Q: What does r²SCAN give for tantalum at the hafnium position (TaHf) in rhombohedral Pt3Hf2Mg2 in R-3m (1 out of 8)?
A: The lattice constant a is 4.582 Å, the c lattice constant is 21.76 Å, the avg. dopant–NN distance (13 neighbors) is 2.990 Å and the change in average atomic volume is -0.414 %.

Task: estimate the r²SCAN result for hexagonal Mo3RbS3 in P63/m.
Answer: lattice constant a 9.097 Å and c lattice constant 4.425 Å
As measured, it has a = 8.959, c = 4.411 Å (Tl2Mo6Se6 type, powder, X-ray diffraction).

Task: estimate the r²SCAN result for melilite-type CoCa2Si2O7.
Answer: lattice constant a 7.816 Å and c lattice constant 5.002 Å
Experiment gives it a = 7.844, c = 5.027 Å (297 K, diffraction).

Q: What does r²SCAN give for silver at the palladium position (AgPd) in cubic ZnNiPd2 in Fm-3m (1 out of 16) (remark: doubtful: the cells may be in different spin or electronic states, so their differences needn't come from the stated change)?
A: The lattice constant a is 5.997 Å and the change in average atomic volume is 0.763 %.

Task: estimate the r²SCAN result for mercury at the silver position (HgAg) in tetragonal Cu2AgSbSe4 in I-42m (1 out of 4).
Answer: lattice constant a 5.859 Å, c lattice constant 11.40 Å, avg. dopant–NN distance (4 neighbors) 2.689 Å and change in average atomic volume 1.293 %

Task: estimate the r²SCAN result for In substituting for Y (site 1 of 2) in cubic Y2O3 in Ia-3 (1 in 16).
Answer: lattice constant a 10.59 Å, avg. dopant–NN distance (6 neighbors) 2.224 Å and change in average atomic volume -0.729 %

Q: What does r²SCAN give for rhombohedral Co3FeSi4 in R3?
A: The lattice constant a is 6.225 Å and the c lattice constant is 7.605 Å.

Q: What does r²SCAN give for trigonal Ru3HfSc2 in P-3m1?
A: The lattice constant a is 4.530 Å and the c lattice constant is 11.08 Å.

Q: What does r²SCAN give for rhombohedral In5N2PAs2 in R3m?
A: The lattice constant a is 3.960 Å, the c lattice constant is 49.35 Å, the density ρ is 5.819 g/cc, the average nearest-neighbor distance is 2.366 Å and the shortest nearest-neighbor distance is 2.161 Å.

Q: What does PBEsol give for trigonal Ni5Pd2Co7 in P3m1?
A: The lattice constant a is 2.520 Å and the c lattice constant is 28.33 Å.

Task: estimate the r²SCAN result for orthorhombic InTeS in Cmcm.
Answer: lattice constant a 3.993 Å, cell length b 14.23 Å and c lattice constant 5.646 Å

Q: What does r²SCAN give for tetragonal PbLaO in P4/nmm?
A: The lattice constant a is 4.160 Å, the c lattice constant is 8.411 Å, the density ρ is 8.262 g/cc, the average nearest-neighbor distance is 2.667 Å and the avg. distance from Pb to its 4 NNs is 3.225 Å.

Task: estimate the r²SCAN result for chalcopyrite GaAgTe2.
Answer: lattice constant a 6.363 Å and c lattice constant 12.12 Å
In the lab, it shows a = 6.301, c = 11.96 Å (chalcopyrite, 298 K).

Task: estimate the r²SCAN result for silicon at the nitrogen position (SiN) (site 1 of 7) in rhombohedral AlGa6N7 in R3m (with 4.76% silicon).
Answer: lattice constant a 3.198 Å, c lattice constant 55.28 Å, avg. dopant–NN distance (4 neighbors) 2.244 Å and change in average atomic volume 3.739 %

Task: estimate the r²SCAN result for Cl substituting for O (next to 1 Mg and 2 Ni) in Mg2Ni3O8 in C2/m (1 in 16).
Answer: lattice constant a 10.26 Å, cell length b 5.720 Å, c lattice constant 4.757 Å, avg. dopant–NN distance (3 neighbors) 2.277 Å and change in average atomic volume 4.106 %

Task: estimate the r²SCAN result for rhombohedral AgRb5Sb2 in R-3m.
Answer: lattice constant a 6.231 Å and c lattice constant 29.78 Å